Simulation summary

1. LuSc3In4 [I4/mmm]: optPBE-vdW density of states within about 0.4 eV of the Fermi level 0.865 states/eV per atom, energy of mixing from ScIn and LuIn in the P4/mmm structure 7.040 meV/atom
2. TaWSi2C4 [P3m1]: AM05 density of states within about 0.2 eV of the Fermi level 0.307 states/eV per atom
3. Cd3Zn3S2Se4 [P3m1]: r²SCAN hole mass (harmonic mean over directions) 0.368 m_e
4. LiGaSTe [Cc]: GGA-PBEsol density 4.064 g/cm³, mean distance to the nearest neighbour 2.404 Å, lattice constant a 8.394 Å, lattice constant b 8.432 Å, lattice constant c 6.722 Å, β of the conventional cell 125.7 °
5. In2GaAlAs4 [P-4m2], on the lattice of In2GaAlSb4: r²SCAN mean distance to the nearest neighbour 2.719 Å, mean distance from the As site to its 4 nearest neighbours 2.753 Å
6. MgCuAl [I4mm]: HSE12s volume 16.1 Å³/atom
7. Fe3N [P6322]: OFR2 net magnetic moment 1.53 μB/atom; vs lab value: saturation moment per atom 1.5 μB (spontaneous magnetisation)
8. Zn7Rh [Fm-3m]: GGA-PBEsol (remark: doubtful) density of states within about 0.2 eV of the Fermi level 0.319 states/eV per atom